{"formula": "GaN doped with arsenic", "xc": "VASP (PBE+U)", "defect level position above E_v [eV]": 0.2697, "hole-capture barrier energy [eV]": 0.00325, "DLTS signal peak temperature T_p [K]": 128, "radiative capture coefficient C_n [10⁻¹³ cm³/s]": 7.06}
{"formula": "GaAs:Zn ([Zn] = 10^20.15 cm⁻³, growth temperature 700 °C, anion share 1)", "xc": "Our DFT code (r2SCAN)", "log10 of the hole concentration in cm⁻³": 20.15, "log10(compensating charge concentration [cm^-3])": 17.93, "supersaturation in energy terms [eV]": 0.0393}
{"formula": "intermetallic Lu3In5", "sg": "#63", "xc": "PBE", "volume per atom [Å³/atom]": 25.0}
{"formula": "intermetallic ThTl3", "sg": "#221", "case": "(100)-oriented surface", "xc": "r2SCAN", "surface energy [J/m^2]": 0.84}
{"formula": "iron silicide FeSi2", "sg": "#63", "xc": "r2SCAN", "ρ_calc [g/cm³]": 4.88, "signed distance to the hull of all other phases (positive above) [meV/atom]": 175, "cohesion energy [eV per atom]": 4.78, "N(E_F) [per eV per atom]": 0.32, "measured": "FeSi2 (Cmce): density 4.94 g/cm³ (298 K, X-ray density)"}
{"formula": "lithium iridium phosphide LiIrP", "sg": "#129", "xc": "r2SCAN+rVV10", "ΔH_f [eV per atom]": -0.66}
{"formula": "beta-Y2Si2O7", "xc": "LDA", "volume per atom [Å³/atom]": 12.6, "measured": "volume 12.91 Å³/atom (100 K, diffraction)"}
{"formula": "Mn3GeC", "sg": "Pm-3m", "xc": "r2SCAN", "ρ_calc [g/cm³]": 6.48, "cohesion energy [eV per atom]": 4.33, "N(E_F) [per eV per atom]": 0.666}
{"formula": "wz-AlGa3N4 (thickness t = 10 µm, doping N = 6 × 10¹⁶ cm⁻³)", "xc": "VASP (PBE)", "electrical breakdown voltage [V]": 446, "critical electric field strength E_cr [MV/cm]": 3.29, "log10 of the tunneling current at the breakdown voltage [A/cm²]": -1.01, "field at which the electron impact ionization coefficient reaches 10⁴ cm⁻¹ [MV/cm]": 3.73}
{"formula": "ThRh2B2C", "sg": "#139", "xc": "r2SCAN", "ΔH_f [eV per atom]": -0.74}
{"formula": "Be2PoTe", "sg": "P3m1", "case": "(10-10) surface", "xc": "band alignment in G0W0 (on r2SCAN's bands)", "G₀W₀ ionisation potential (IP) [eV]": 5.78, "electron affinity χ of the lowest-energy surface from G_0W_0 [eV]": 2.78}
{"formula": "PdPS", "sg": "C2/c", "xc": "HSE06", "calculated direct band gap [eV]": 2.05, "measured": "PdPS (Pbcn): band gap 1.4 eV (single crystal, 300 to 450 K, thermal gap, twice the activation energy, resistivity vs temperature)"}
{"formula": "Ta Σ5(310) boundary decorated with two B atoms", "xc": "Our DFT code (PBE)", "work of separation per unit area [J/m^2]": 5.01, "solute segregation energy ΔE_seg [eV per solute]": -2.79, "embrittlement potency [eV per solute]": -1.78}
{"formula": "InAlS3", "sg": "Pnma", "xc": "HSE06", "calculated band-gap energy [eV]": 2.87}
{"formula": "intermetallic Hf2Pd", "sg": "#139", "xc": "PBE", "volume per atom [Å³/atom]": 19.6, "measured": "volume 19.48 Å³/atom (diffraction)"}
{"formula": "vacancy-ordered double perovskite Cs2TeBr6", "xc": "r2SCAN", "electron density-of-states effective mass [mₑ]": 1.10, "lightest principal electron mass [mₑ]": 0.44, "electron effective mass in the heaviest direction [mₑ]": 0.44, "interband spacing to the next-higher band at the electron band edge [eV]": 1.22, "m*_DOS,h [mₑ]": 7.05, "hole effective mass in the lightest direction [mₑ]": 1.81}